Calculated properties

When PdPtF6 (R-3) is measured, the volume is 13.11 Å³/atom (diffraction). Within OFR2, PdPtF6 (space group R-3) is found to have a mean atomic volume of 12.9 Å³ per atom.

Within r2SCAN+rVV10, Heusler Co$_2$MnGa is found to have a mean atomic volume of 11.3 Å³ per atom.

LiBa$_4$AgC$_2$O$_{10}$ (space group I$\bar{4}$2m) was studied in MACE-MPA-0 (machine-learned potential), where its mean atomic volume equals 15.2 Å³ per atom.

SrMgAu$_2$Si$_2$ (space group P$\bar{3}$m1) was studied in DFT-HSE06, where its mean atomic volume equals 20.3 Å³ per atom.

ZrTiPtSe$_6$ (space group P3m1) was studied in HSE06+D3(BJ), where its mean atomic volume equals 21.3 Å³ per atom.

Sn$_2$Zn$_2$SSe$_3$ (space group R3m) was studied in DFT-PBEsol, where its mean atomic volume equals 26.8 Å³ per atom.

NiAuAg$_2$ (space group R3m) was studied in EAM (force field), where its mean atomic volume equals 15.8 Å³ per atom.

BaNi$_3$ (space group R$\bar{3}$m) was studied in SevenNet-0 (machine-learned potential), where its mean atomic volume equals 19.9 Å³ per atom.

As measured, Na3P (P63/mmc) has a volume of 23.32 Å³/atom (165 K, diffraction). Na3As-type sodium phosphide was studied in WC, where its mean atomic volume equals 23.4 Å³ per atom.

HfAsP (space group P4/nmm) was studied in DFT-r2SCAN, where its mean atomic volume equals 17.5 Å³ per atom.

Mg$_5$In (space group P$\bar{6}$2m) was studied in DFT-PBEsol, where its mean atomic volume equals 22.4 Å³ per atom.

Within PET-MAD-S 1.6+D3(BJ) (machine-learned potential), Cs2KRbSe2 (space group P-4m2) is found to have a mean atomic volume of 44.7 Å³ per atom.

Within HSE12, SrLaAg2Ga2 (space group P-3m1) (remark: doubtful: it relaxed to a cell whose proportions differ from the given one's by over 8%) is found to have a mean atomic volume of 25.4 Å³ per atom.

In the lab, WSCl4 (P-1) at ambient pressure shows a volume of 26.27 Å³/atom (diffraction). tungsten thiotetrachloride (WSCl$_4$) (space group P$\bar{1}$) (pressurized to 0.5 GPa) was studied in HSE06+D3(BJ), where its mean atomic volume equals 24.2 Å³ per atom.

Experiment gives ZnSe (P63mc) a volume of 22.39 Å³/atom (diffraction). wurtzite ZnSe (space group P63mc) was studied in DFT-PBEsol, where its mean atomic volume equals 22.3 Å³ per atom.

Mg$_3$CdZn$_4$S$_8$ (space group P3m1) was studied in DFT-r2SCAN, where its mean atomic volume equals 21.4 Å³ per atom.